Calculated properties

Compound	Space group	System	Theory	V/N [Å³ per atom]	experiment
Ta2NbP3	P3m1	-	DFT (r2SCAN)	19.7	-
wurtzite GaN	P6₃mc, No. 186	+3% biaxial strain parallel to (0001)	DFT (PBEsol)	12.3	unstrained GaN (P63mc): volume = 11.52 Å³/atom (diffraction)
HfCl₄	P2/c, No. 13	-	SevenNet-l3i5+D3(BJ) (machine-learned potential)	27.3	volume = 27.35 Å³/atom (diffraction)
MnI₂	C2/m, No. 12	uniaxial [010] strain of +1.2%	rev-vdW-DF2	32.8	-
Co₂Ge	Pnma, No. 62	uniaxial [100] strain of -1.5%	PET-OMat-S (machine-learned potential)	11.5	-
Nb2Co3Ag	R-3m	-	PET-OMat-S (machine-learned potential)	14.1	-
BaSrRu₂O₆	P4/mmm, No. 123	-	DFT (r2SCAN)	12.6	-
InS	C2/m, No. 12	-0.5% biaxial strain parallel to (001)	PBE+D3(BJ)	23.0	unstrained InS (Pnnm): volume = 23.29 Å³/atom (diffraction)
Sr	Im3̄m, No. 229	-	PET-OMAD-S (machine-learned potential)	51.1	Sr (Fm-3m): volume = 56.32 Å³/atom (diffraction)
AgCo	R3̄m, No. 166	-	DFT (PBE)	14.6	-
hexagonal Mg₂Ni	P6₂22, No. 180	-1.2% biaxial strain parallel to (112̄0)	DFT (PBE)	16.9	unstrained Mg2Ni (P6222): volume = 17.25 Å³/atom (diffraction)
ZnIn₂O₄	Pnma, No. 62	pressure: 3 GPa	DFT (PBEsol)	12.5	-
HgZnS₂	P3m1, No. 156	-	PET-OMAD-S+D3(BJ) (machine-learned potential)	21.4	-
beta-Ge₃N₄	-	initial space group P63/m	PET-MAD-S 1.6 (machine-learned potential)	12.3	-
SrCaAl₄Si₄	P2/m, No. 10	-3% biaxial strain parallel to (001)	MACE-MPA-0 (machine-learned potential)	21.1	-
SnBiSbS₄	I4̄m2, No. 119	-	PET-OMAD-S (machine-learned potential)	24.5	-
ScLuO3	R-3c	-	DFT (PBEsol)	12.9	-
Ba₃WS₆	Fm3̄m, No. 225	pressure: 4.5 GPa	DFT (r2SCAN)	27.0	-
Ca₂TiSnO₆	Pmm2, No. 25	-	optB86b-vdW	12.7	-
hexagonal GeSb₄Te₇	P3̄m1, No. 164	-	rev-vdW-DF2	31.6	-
CdMgV₂O₇	C2, No. 5	-	SevenNet-l3i5 (machine-learned potential)	13.7	-
Co₂GeSi	P2₁, No. 4	uniaxial [100] strain of +2%	DFT (PBEsol)	11.3	-
Fe	Fm3̄m, No. 225	-	PW91	10.3	volume = 11.58 Å³/atom (diffraction)
Zr₃Fe₄Sb₂	P6̄2m, No. 189	pressure: 4.5 GPa	DFT (PBEsol)	15.9	-
InBAsSb	Pmm2, No. 25	-	DFT (r2SCAN)	22.9	-
HfTiS₄	P4̄m2, No. 115	-	PET-MAD-S 1.6 (machine-learned potential)	19.8	-
TaNbMo2Co12	P-6m2	+0.5% biaxial strain in the (0001) plane	DFT (PBE)	11.8	-
Co₄HfZrSi₄	Cmmm, No. 65	-1.5% biaxial strain parallel to (001)	PET-OMat-S (machine-learned potential)	13.2	-
ScGaO₃	I4/mcm, No. 140	-	DFT-LDA	10.0	-
BaSrHf2O6	P4/mmm	+2% uniaxial strain along [010]	DFT (PBE)	14.6	-
cubic SrTiO₃	-	-3.6% biaxial strain parallel to (110)	MACE-MPA-0+D3(BJ) (machine-learned potential)	11.4	unstrained SrTiO3 (Pm-3m): volume = 11.85 Å³/atom (diffraction)
Hf₂Ti₃N₅	C2/m, No. 12	-	DFT (r2SCAN)	10.4	-